DFT results

Ag3Na5O4 in #139 was studied in DFT (PBE), where its formation energy equals -0.85 eV per atom.
Within PBE0@PBE, a nanosheet of ordered GeS0.5Se0.5 is found to have a computed band gap of 2.00 eV.
TiSiC2 in P63mc (+1.6% biaxial strain in the (11-20) plane) was studied in GW (G0W0 from PBE), where its computed band gap equals 1.49 eV.
PdInSi in #107 (on the lattice of AuInSi) was studied in DFT (r2SCAN), where its computed band gap equals 0.00 eV.
Within DFT (PBE), rhodium metal (Rh) is found to have a density of states within about 0.2 eV of the Fermi level of 1.383 states/eV per atom, a mean Fermi velocity of 5.806 10⁵ m/s, a shear modulus (Hill average) of 148.2 GPa, a Young's modulus (Hill average) of 371.9 GPa, an elastic constant C11 of 401.6 GPa and an elastic constant C12 of 178.1 GPa. As measured, it has a shear modulus of 150 GPa (fcc, 293 K), a Young's modulus of 380 GPa (fcc, 298 K, annealed), a C11 of 413 GPa (single crystal) and a C12 of 193.5 GPa (single crystal, 300 K).
Within DFT (r2SCAN), ZrTaC2 in #123 is found to have an elastic constant C13 of 120.4 GPa, an elastic constant C33 of 630.6 GPa, an elastic constant C44 of 194.1 GPa, a Poisson's ratio (Hill average) of 0.202, a longitudinal speed of sound in a polycrystal of 7.408 km/s and a transverse speed of sound in a polycrystal of 4.526 km/s.
In5N2Sb3 in #119 (+1.6% biaxial strain in the (001) plane, other dimensions held) was studied in revPBE+D3(BJ), where its density of states within about 0.2 eV of the Fermi level equals 0.369 states/eV per atom.
titanium orthosilicate (TiSiO4) in #3 (-3.6% uniaxial strain along [010]) was studied in SevenNet-0 (machine-learned potential), where its energy relative to the unstrained cell equals 4.686 meV/atom and its uniaxial stress, positive in tension equals -2.400 GPa.